First-principles data

According to HSE06@PBE, In2Si2O7 (space group C2/m) has a calculated band gap of 4.44 eV.
According to GW (G0W0 from LDA), tungsten disulfide (WS₂) (space group P6₃/mmc) (biaxial ε∥ = +3%, (0001) plane) has a calculated band gap of 1.13 eV. In the lab, unstrained WS2 (2H, P63/mmc) shows a band gap of 1.35 eV (single crystal, 300 K, indirect, optical absorption).
According to PBEsol, PtNi₇Ge₂Si₆ (space group Pm) (biaxial ε∥ = +2.4%, (010) plane) has a longest distance from Si to its first shell of neighbours of 2.750 Å and a strain normal to the (010) plane of -3.224 %.
At the GW (G0W0 from PBE) level, 3C-aluminum nitride shows a calculated smallest direct gap of 5.575 eV. Measurements on AlN (F-43m) find a smallest direct gap of 5.93 eV (film, spectroscopic ellipsometry).
At the r2SCAN level, cubic STO (space group Pm3̄m) (biaxial ε∥ = +1.6%, (001) plane) shows a calculated smallest direct gap of 2.653 eV. Experiment gives unstrained SrTiO3 (cubic perovskite, Pm-3m) a smallest direct gap of 3.75 eV.
At the PBE level, MnP-type platinum silicide (biaxial ε∥ = +1.5%, (001) plane) shows a volume of 15.6 Å³/atom. Experimentally, unstrained PtSi (Pnma) has a volume of 14.79 Å³/atom (diffraction).
According to MACE-MPA-0 (machine-learned potential), Hf₃Nb₃Si₂ (space group R32) has a lowest optical phonon at the zone centre (negative if imaginary) of 79.13 cm⁻¹.
According to MACE-MPA-0 (machine-learned potential), Cu₂NiSn (space group Pm) (+1% axial strain along [100] at fixed cross-section) has an energy relative to the unstrained cell of 0.754 meV/atom and a uniaxial stress, positive in tension of 1.715 GPa.
At the PBE level, a 2D form of GeBi₂Te₄ (remark: doubtful) shows an electron affinity of 4.31 eV.
At the r2SCAN+rVV10 level, L12 PdCu₃ (remark: doubtful) shows a mean Fermi velocity of 6.731 10⁵ m/s.
According to PBEsol, HfSn₂SiO₈ (space group Cmmm) has a lattice constant a of 6.530 Å, a lattice constant b of 6.586 Å, a lattice constant c of 6.178 Å, a density of 7.149 g/cm³, a mean distance to the nearest neighbour of 1.915 Å and a shortest distance from Sn to its first shell of neighbours of 2.050 Å.
At the PBEsol level, InPtZn (space group Imma) (-2.4% [001] uniaxial strain) shows a lattice constant a of 5.277 Å, a lattice constant b of 5.483 Å, a lattice constant c of 6.976 Å, a density of 12.35 g/cm³, a mean distance to the nearest neighbour of 2.691 Å and a shortest distance from Pt to its first shell of neighbours of 2.581 Å.